DFT results

compound	symmetry	system	theory	remark	result	observed
rhombohedral Y4PdAu2Zn	No. 166	on the lattice of Y4PdCu2Zn	r2SCAN	-	electronic density of states near the Fermi level (within about 0.2 eV) 0.513 states/eV per atom; Hill-averaged shear modulus GH 39.21 GPa; Young's modulus E in the Hill approximation 105.0 GPa; single-crystal elastic constant C11 163.1 GPa; single-crystal elastic constant C12 85.79 GPa; single-crystal elastic constant C13 78.65 GPa	-
VSi	Fm-3m	-	OFR2	-	electronic density of states near the Fermi level (within about 0.2 eV) 0.955 states/eV per atom; average vF 3.770 10⁵ m/s; relative energy E_rel (reference: P213 structure) 460.3 meV atom⁻¹	-
tetragonal Mg5Zr4	No. 139	-1% biaxial strain in the (110) plane	TASK	-	electronic density of states near the Fermi level (within about 0.2 eV) 0.514 states/eV per atom	-
monoclinic Rh3Ru5	No. 10	at 4 GPa	r2SCAN	-	electronic density of states near the Fermi level (within about 0.2 eV) 0.936 states/eV per atom	-
hexagonal K2Ag	No. 191	-	PBEsol	-	electronic density of states near the Fermi level (within about 0.2 eV) 0.377 states/eV per atom; average vF 6.909 10⁵ m/s	-
tetragonal CaAuHg3	No. 107	-	PBEsol	-	electronic density of states near the Fermi level (within about 0.2 eV) 0.431 states/eV per atom; single-crystal elastic constant C11 56.62 GPa; single-crystal elastic constant C12 59.13 GPa; single-crystal elastic constant C13 50.69 GPa; single-crystal elastic constant C33 96.63 GPa; single-crystal elastic constant C44 14.04 GPa	-
tetragonal V2Sn	No. 139	+1.5% biaxial strain in the (001) plane	PBEsol	-	electronic density of states near the Fermi level (within about 0.2 eV) 0.689 states/eV per atom; average vF 3.166 10⁵ m/s; strain energy per atom 5.725 meV atom⁻¹; avg. in-plane stress (+ = tension) 3.955 GPa	-
hexagonal Pt2Al3	No. 194	-	PBEsol	-	electronic density of states near the Fermi level (within about 0.2 eV) 0.415 states/eV per atom; single-crystal elastic constant C11 132.1 GPa; single-crystal elastic constant C12 143.0 GPa; single-crystal elastic constant C13 127.3 GPa; single-crystal elastic constant C33 227.1 GPa; single-crystal elastic constant C44 66.75 GPa	-
monoclinic HfTiTe4	No. 10	-	LDA	-	electronic density of states near the Fermi level (within about 0.2 eV) 0.379 states/eV per atom	-
monoclinic MnFePt3Ni3	No. 12	-	LDA	-	electronic density of states near the Fermi level (within about 0.2 eV) 0.895 states/eV per atom; spin polarization near EF -20.99 %; highest spin magnetic moment among all atomic sites 3.215 Bohr magnetons	-
Hg2PoTe	P4/mmm	+2% uniaxial strain along [110]	LDA	-	electronic density of states near the Fermi level (within about 0.2 eV) 0.571 states/eV per atom; average vF 7.704 10⁵ m/s; strain energy per atom 4.150 meV atom⁻¹; tension-positive uniaxial stress 2.183 GPa	-
orthorhombic Fe3PtMn4	No. 47	-	PBEsol	-	electronic density of states near the Fermi level (within about 0.2 eV) 1.358 states/eV per atom	-
NiAs-type niobium(II) sulfide	No. 194	at 5 GPa	PBEsol	-	electronic density of states near the Fermi level (within about 0.2 eV) 0.644 states/eV per atom; average vF 5.323 10⁵ m/s	-
D019 WCo3	No. 194	-	HISS	doubtful: the run may have ended in a false, metastable or unconverged electronic or spin state	electronic density of states near the Fermi level (within about 0.2 eV) 0.384 states/eV per atom; spin polarization near EF -19.39 %; highest spin magnetic moment among all atomic sites 2.150 Bohr magnetons	-
Pt2PdMn3	P3m1	-	HSE06	not the ground state	electronic density of states near the Fermi level (within about 0.2 eV) 0.418 states/eV per atom; spin polarization near EF -30.55 %; highest spin magnetic moment among all atomic sites 4.343 Bohr magnetons	-
cubic AgPdSn	No. 216	-	WC	-	electronic density of states near the Fermi level (within about 0.2 eV) 0.430 states/eV per atom; average vF 10.28 10⁵ m/s	-
cubic FeAu	No. 221	-	LDA	not the ground state	electronic density of states near the Fermi level (within about 0.2 eV) 1.672 states/eV per atom; spin polarization near EF -82.01 %; highest spin magnetic moment among all atomic sites 2.894 Bohr magnetons	FeAu (P4/mmm): ordered moment 2.5 μB (film, for Fe)
cubic ScAgZn2	No. 225	-	r2SCAN	-	electronic density of states near the Fermi level (within about 0.2 eV) 0.354 states/eV per atom; average vF 6.226 10⁵ m/s	-
hexagonal ErV2	No. 191	-	HISS	doubtful	electronic density of states near the Fermi level (within about 0.2 eV) 0.449 states/eV per atom	-
Ca2V2S3O3	Fmm2	-	LDA	not the ground state	electronic density of states near the Fermi level (within about 0.2 eV) 0.488 states/eV per atom; spin polarization near EF 50.63 %; highest spin magnetic moment among all atomic sites 0.737 Bohr magnetons	-
Zr4CrN5	R-3m	+3.6% uniaxial strain along [0001]	TASK	-	electronic density of states near the Fermi level (within about 0.2 eV) 0.303 states/eV per atom; spin polarization near EF -2.36 %; highest spin magnetic moment among all atomic sites 2.876 Bohr magnetons	-
tetragonal LaRu2GeSi	No. 107	+1.5% biaxial strain in the (001) plane	PBEsol	-	electronic density of states near the Fermi level (within about 0.2 eV) 0.455 states/eV per atom; strain energy per atom 6.777 meV atom⁻¹; avg. in-plane stress (+ = tension) 4.173 GPa	-
tetragonal MgMoIr2	No. 123	-	HSE06	-	electronic density of states near the Fermi level (within about 0.2 eV) 0.409 states/eV per atom; average vF 7.809 10⁵ m/s	-
GdH3	P63/mmc	-1% biaxial strain in the (0001) plane	r2SCAN	-	electronic density of states near the Fermi level (within about 0.2 eV) 0.023 states/eV per atom; spin polarization near EF 83.07 %; highest spin magnetic moment among all atomic sites 6.771 Bohr magnetons; strain energy per atom 1.868 meV atom⁻¹; avg. in-plane stress (+ = tension) -2.646 GPa	-